First-principles data

In experiments on bulk LiNbO3 (R3c), the smallest direct gap is 4.12 eV (optical absorption). According to HSE06@PBE, the (11-20) surface of ferroelectric LiNbO3 (R3c) (10.4 Å film) has a calculated minimum vertical band gap of 5.039 eV.

At the HSE06@PBE level, the (100) monoclinic GeSi4 surface (No. 12) (H-terminated 16.9 Å slab) shows a calculated minimum vertical band gap of 1.556 eV.

At the PBEsol level, the (11-20) rhombohedral In5PAs4 surface (No. 160) (6.4 Å slab) shows a calculated minimum vertical band gap of 0.726 eV.

Experimentally, bulk BaCd2P2 (P-3m1) has a band gap of 1.46 eV (powder, photoluminescence). At the PBE level, the (10-11) trigonal BaCd2P2 surface (No. 164) (3.4 Å slab) shows a calculated minimum vertical band gap of 1.196 eV.

In experiments on bulk GaN (cubic, F-43m), the band gap is 3.3 eV. At the LDA level, the (110) surface of zinc-blende GaN (F-43m) (6.4 Å film) shows a calculated minimum vertical band gap of 1.754 eV.

At the HSE06 level, the (11-20) hexagonal Ca4Sb2Se surface (No. 187) (7.4 Å slab) shows a calculated minimum vertical band gap of 1.214 eV.

At the HSE06@PBE level, orthorhombic W2S3Te (No. 31) shows a calculated minimum vertical band gap of 1.621 eV.

According to PBE0@PBE, the (11-20) surface of LaYO3 (P3m1) (3.8 Å film) has a calculated minimum vertical band gap of 5.305 eV.

At the HSE06@PBE level, the (010) monoclinic Sn3Ge3SeS2Te3 surface (No. 8) (18.6 Å slab) shows a calculated minimum vertical band gap of 0.775 eV.

At the HSE06@PBE level, orthorhombic InGaAlP3 (No. 44) shows a calculated minimum vertical band gap of 2.277 eV.

According to PBE, the (11-20) surface of Cd3S2Te (P-3m1) (8.0 Å film) has a calculated minimum vertical band gap of 0.359 eV.

Measurements on Mg2Ge (Fm-3m) find a smallest direct gap of 1.64 eV (antifluorite, E0 transition at k = 0, tentative assignment, electroreflectance). At the HSE06@PBE level, antifluorite Mg2Ge shows a calculated minimum vertical band gap of 1.524 eV.

According to LDA, a 2D slab of monoclinic HfPt2Se6 (No. 12) (layer number N = 1) has a calculated minimum vertical band gap of 0.873 eV.

According to PW91, the (110) BC8 Ge surface (H-terminated 5.0 Å slab) has a calculated minimum vertical band gap of 1.452 eV.

According to PBE, a (0001)-oriented slab of Si3N4 (thickness ~7 Å, P replacing the outermost N atoms) has a calculated minimum vertical band gap of 1.719 eV.

In experiments on bulk ZnO (wurtzite, P63mc), the band gap is 3.4 eV (300 K). At the PBEsol+D3(BJ) level, the (10-10) ZnO surface (11.2 Å slab) shows a calculated minimum vertical band gap of 1.101 eV.

At the rSCAN level, the (100) orthorhombic GaB2N3 surface (No. 44) (8.2 Å slab) shows a calculated minimum vertical band gap of 2.832 eV.

Experimentally, TlSe (I4/mcm) has a smallest direct gap of 1.05 eV (along c, polarised optical measurement). At the GLLB-SC level, tetragonal TlSe (I4/mcm) shows a calculated minimum vertical band gap of 1.230 eV.

In experiments on WSSe (alloy, P63/mmc), the optical gap is 1.77 eV (1 layer, micro-photoluminescence peak). According to GLLB-SC, a 2D slab of 2H-WSSe (layer number N = 1) has a calculated minimum vertical band gap of 2.437 eV.

At the PBE0@PBE level, monoclinic In3GaSe4 (No. 6) shows a calculated minimum vertical band gap of 1.606 eV.

According to HSE06, rhombohedral Al2AsSb (No. 160) has a calculated minimum vertical band gap of 1.118 eV.

According to revPBE+D3(BJ), a 2D slab of rhombohedral InSbSeTe2 (No. 160) (layer number N = 1) has a calculated minimum vertical band gap of 0.896 eV.

According to PBE+D3(BJ), a 2D slab of rhombohedral Zn2PI (No. 160) (number of layers: 4) has a calculated minimum vertical band gap of 0.944 eV.

At the PBEsol level, a (001) film of NaAsF6 (about 8 Å thick (on the ordered crystal's own axes), with Br for the outermost F) shows a calculated minimum vertical band gap of 2.940 eV.